DFT results

Compound & Symmetry & Case & Theory & Remark & Result & experiment \\
\hline
h-boron nitride & - & under an applied pressure of 3 GPa & GW (G0W0@PBE) & - & calculated band gap 4.8 eV & BN (hexagonal, P63/mmc) at ambient pressure: band gap = 6.4 eV (approximate) \\
GeS2 & Pa-3 & - & DFT (LDA) & - & atomic volume 17 Å^3/atom & GeS2 (I-42d): volume = 22.88 Å³/atom (diffraction) \\
Bi2PbBa2 & Cmc21, no. 36 & - & PBE0@PBE & doubtful: the step to a band edge, which was taken from another method's bands, may not hold here & calculated Eg (direct) 1.044 eV & - \\
SnSi4Ge5 & Cm, no. 8 & -2% uniaxial strain parallel to [001] & SevenNet-0 (machine-learned potential) & - & atomic volume 23 Å^3/atom & - \\
SnHgEr & F-43m, no. 216 & - & SevenNet-0 (machine-learned potential) & without LO-TO splitting & highest optical phonon frequency at Γ 119 cm^-1 & - \\
barium aluminum niobate & P4/mmm, no. 123 & - & DFT-PBEsol & doubtful: the gap is so narrow that the bands may be inverted & effective mass of electrons 0.40 m_e & - \\
TiO2 & P3121 & +0.5% uniaxial strain along [11-20] & DFT-PBE & doubtful & hole effective mass (harmonic mean over directions) 1.689 m_e & unstrained TiO2 (anatase, I41/amd): hole mass = 0.8 m_e \\
TiBi2ZnO6 & P4mm, no. 99 & - & DFT-PBE & - & calculated band gap 1.6 eV & - \\
stannous chloride & - & 2D form & HSE06@PBE & - & calculated Eg (direct) 4.085 eV & - \\
Bi2CuLiS6 & R3, no. 146 & - & MACE-MPA-0 (machine-learned potential) & - & wavenumber of the lowest-lying optical phonon at the Brillouin zone centre (negative if imaginary) 56.41 cm^-1 & - \\
GaNi2Sb & Pmn21, no. 31 & - & DFT-PBEsol & - & atomic volume 15 Å^3/atom & - \\
TiZrBa2O6 & P4mm, no. 99 & +3% (001) biaxial strain, out-of-plane dimension fixed & rigid-ion Morse (force field) & doubtful & total energy per atom referenced to zero strain 28.09 meV/atom; average in-plane stress (tensile positive) 9.999 GPa & - \\